We ran MACE-MPA-0 (machine-learned potential) on Al substituting for Zn (site 1 of 5) in MgZn5S3Se3 (space group P3m1) (1 in 15) and found that its substitution energy E<sub>sub</sub> is -0.1 eV.

When a (010)-oriented M-type yttrium tantalate surface (16.6 Å film) is calculated with PBE0@PBE, the conduction band minimum below the vacuum level is 2.5 eV.

We ran DFT-LDA on cubic Sn<sub>3</sub>Y (space group No. 221) and found that its lattice parameter a is 4.603 Å, its crystal density is 7.579 g/cm3, its mean NN distance is 3.255 Å and its closest atom–atom distance is 3.255 Å. In the lab, it shows a = 4.667 Å (experimental value quoted from Kawashima et al.).

When a (10-10) thin film of zinc sulfide (ZnS) (about 10 Å thick, with O for the outermost S) is calculated with HSE06@PBE, the conduction band minimum below the vacuum level is 3.8 eV.

We ran GGA-PBE on the (11-20) surface of Pb2SeTe (space group R-3m) (9.0 Å film) and found that its conduction band minimum below the vacuum level is 3.7 eV.

When an atomically thin sheet of NbSTe<sub>3</sub>W is calculated with r2SCAN meta-GGA, the DOS within ~0.4 eV of E<sub>F</sub> is 0.560 states/eV per atom and the mixing energy relative to isostructural W<sub>2</sub>Te<sub>3</sub>S and Nb<sub>2</sub>Te<sub>3</sub>S sheets is 27.79 meV per atom.

We ran r2SCAN meta-GGA on a neutral chlorine vacancy (V<sub>Cl</sub>) in hexagonal perovskite rubidium nickel chloride (30-atom cell) (remark: not the ground state) and found that its avg. 1NN radial relaxation around the defect (+ outward, − inward) is 0.059 Å and its largest host-atom relaxation distance is 0.147 Å.

When the (11-20) surface of Co2NiSi6 (space group P-3m1) (7.5 Å film) is calculated with DFT-LDA, the DOS within ~0.2 eV of E<sub>F</sub> is 0.536 states/eV per atom.

We ran PET-OMat-S (machine-learned potential) on InAu2BiSb2 (space group R3m) and found that its formation enthalpy is -0.1 eV per atom.

When a neutral titanium vacancy (V<sub>Ti</sub>) in B19 PtTi (space group No. 51) (32-atom cell, Ti-rich) is calculated with rev-vdW-DF2 (remark: doubtful: it includes the strain energy of another functional's geometry), the energy of formation is 2.4 eV.

We ran r2SCAN meta-GGA on a neutral nitrogen vacancy (V<sub>N</sub>) (next to 3 Si) in rhombohedral N<sub>8</sub>Si<sub>3</sub>Zr<sub>3</sub> (space group No. 146) (28-atom cell, from the pure elements) and found that its energy of formation is 5.1 eV.

We ran r2SCAN meta-GGA on a neutral Mn vacancy in Rb2MnS2 (space group Ibam) (30-atom cell) (remark: not the ground state) and found that its net spin magnetization integrated over the cell is 23 Bohr magnetons and its maximum spin magnetic moment on a single atom is 4.132 Bohr magnetons.